Computed values

Formula & Symmetry & Case & Functional & Remark & Result & experimental value \\
\hline
Mn$_2$PbI$_6$ & C2/m, monoclinic & isolated sheet, 1-layer & rVV10 & - & ΔH$_f$ -0.71 eV atom⁻¹ & - \\
CuLa$_2$Si & R3m, rhombohedral & - & DFT (PBEsol) & - & density of electronic states g(E) within roughly 0.2 eV on either side of the Fermi level 0.657 states/eV per atom; ⟨v$_F$⟩ 3.843 10⁵ m/s; shear modulus (VRH average) 31.97 GPa; Young's modulus (Voigt–Reuss–Hill average) 79.98 GPa; C11 128.7 GPa; C12 35.15 GPa & - \\
Pd2TeSe6 & P-31m & - & DFT (PBEsol) & doubtful: it relaxed to a cell whose proportions differ from the given one's by over 8% & lowest optical-branch frequency at the BZ center (negative for an imaginary mode) 61.62 cm-1 & - \\
Ga5PAs4 & I-4m2 & - & DFT (PBEsol) & - & ΔH$_f$ -0.33 eV atom⁻¹ & - \\
(010) Ge$_3$SiC$_4$ surface & Cm, monoclinic & 9.8 Å thin film & mBEEF & - & theoretical band gap E$_g$ 0.00 eV & - \\
cubic perovskite FeBaO$_3$ & - & Cu on the Fe site (Cu$_{Fe}$), on 1 of 7 sublattice sites & DFT (PBEsol) & - & density of electronic states g(E) within roughly 0.4 eV on either side of the Fermi level 0.182 states/eV per atom; electron spin polarization in an energy window around E$_F$ -11.90 %; total spin magnetic moment of the cell 21 μB; highest spin moment of any atom 2.609 μB & - \\
ZnAu$_4$Ge & Fddd, orthorhombic & neutral Au-on-Zn antisite defect (Au$_{Zn}$), 36-atom supercell, elemental reference states & hybrid DFT (HSE06) & doubtful: it includes the strain energy of another functional's geometry & formation energy E$_f$ 0.69 eV & - \\
AlAgSTe & I2$_1$2$_1$2$_1$, orthorhombic & - & hybrid DFT (HSE06) & - & ΔH$_f$ -0.66 eV atom⁻¹ & - \\
In$_3$Zr & I4/mmm, tetragonal & - & CHGNet 0.3.0 (machine-learned potential) & - & atomic volume 23.3 Å³/atom & - \\
(110) ZnRuZr$_2$ surface & P4/mmm, tetragonal & 4.6 Å thin film & DFT (r2SCAN) & - & density of electronic states g(E) within roughly 0.2 eV on either side of the Fermi level 1.011 states/eV per atom & - \\
GaFeIn & Cmcm, orthorhombic & - & DFT (PBEsol) & - & atomic volume 16.7 Å³/atom & - \\
RhTiP & P-62m, hexagonal & - & DFT (PBEsol) & - & C33 325.3 GPa; C44 112.2 GPa; ν$_{VRH}$ 0.295; longitudinal sound speed in the polycrystalline material 7.017 km/s; shear sound speed (polycrystalline) 3.786 km/s; θ$_D$ from the mean sound velocity 528.6 K & - \\
zinc-blende GaN & F-43m, cubic & Cr on the Ga site (Cr$_{Ga}$), dopant: Cr, 12.5% & LDA (VWN) & - & total spin magnetic moment of the cell 2.984 μB; highest spin moment of any atom 2.411 μB & - \\
Pt$_2$B & P6$_3$/mmc, hexagonal & - & WC & - & density of electronic states g(E) within roughly 0.4 eV on either side of the Fermi level 0.506 states/eV per atom & - \\
GdLa2O3 & P-3m1 & (10-10) surface, 6.1 Å film & SevenNet-l3i5 (machine-learned potential) & - & surface energy σ 0.60 J m-2 & - \\
MgCu$_{2}$SiTe$_{3}$S & Pc, monoclinic & - & MACE-MPA-0 (machine-learned potential) & - & bulk modulus 50 GPa & - \\
Mg3MoN4 & C2/m & (110) surface, 11.2 Å film & TASK & - & ionization potential (IP) 4.19 eV & - \\
(100) ZnPdLa$_3$ surface & C2/m, monoclinic & 8.2 Å thin film & hybrid DFT (HSE06) & - & density of electronic states g(E) within roughly 0.2 eV on either side of the Fermi level 0.813 states/eV per atom & - \\
PbVAsO6 & P312 & neutral V interstitial, 27-atom cell & AM05 & - & theoretical electronic gap between occupied and empty levels 0.000 eV & - \\
Ag4TiSe4 & I-4 & Te substituting for Se, 1 in 20 & DFT (PBEsol) & - & cell parameter a 6.090 Å; lattice parameter c 11.66 Å; average distance from the dopant site to its 5 nearest neighbors 2.709 Å; relative change in volume per atom 0.804 % & - \\
Co2PdNi2 & I4/mmm & (101) surface, 10.0 Å film & DFT (r2SCAN) & - & theoretical band gap E$_g$ 0.00 eV & - \\
(100) Ga$_3$NPAs surface & Imm2, orthorhombic & 7.4 Å thin film & DFT (PBEsol) & - & theoretical band gap E$_g$ 0.00 eV & - \\
Ga$_3$NbTi$_4$ & I4/mmm, tetragonal & - & optB88-vdW & - & theoretical band gap E$_g$ 0.00 eV & - \\
(100) Hg$_4$MgSeTe$_4$ surface & Imm2, orthorhombic & 9.1 Å thin film & rSCAN & doubtful: it includes the strain energy of another functional's geometry & surface energy σ 0.17 J m-2 & - \\
(100) Pb$_2$SeTe surface & Pmmn, orthorhombic & 17.7 Å thin film & hybrid DFT (HSE06) & - & theoretical minimum direct band gap 1.042 eV & bulk PbSe0.5Te0.5 (alloy, Fm-3m): band gap = 0.3 eV (300 K, optical gap) \\
Mn$_4$WNb & F-43m, cubic & neutral W-on-Mn antisite defect (W$_{Mn}$), 24-atom supercell, elemental reference states & hybrid DFT (HSE06) & doubtful: it includes the strain energy of another functional's geometry & formation energy E$_f$ -0.55 eV & - \\
(110) AlNaSe$_2$ surface & I-42d, tetragonal & 4.7 Å thin film & GW (G0W0@r²SCAN) & - & theoretical band gap E$_g$ 5.31 eV & - \\
Cu$_3$Ni & - & (001) thin film, ~13 Å thick ({10-10} of the parent hexagonal lattice), outermost Cu replaced by Fe & HSEsol & - & theoretical band gap E$_g$ 0.00 eV & - \\
(110) AuNb surface & P4/mmm, tetragonal & 10.0 Å thin film & mBEEF & - & work function Φ 4.40 eV & - \\
Nb$_2$Te & C2/m, monoclinic & - & DFT (r2SCAN) & - & ΔH$_f$ -0.33 eV atom⁻¹ & - \\
Ti$_5$HfN$_6$ & P4/mmm, tetragonal & neutral Ti-on-Hf antisite defect (Ti$_{Hf}$), 48-atom supercell, elemental reference states & DFT (r2SCAN) & doubtful & formation energy E$_f$ -0.28 eV & - \\
(100) Cu$_3$Pd$_2$Y$_2$ surface & C2/m, monoclinic & 8.9 Å thin film & DFT (LDA) & doubtful: it includes the strain energy of another functional's geometry & surface energy σ 1.67 J m-2 & - \\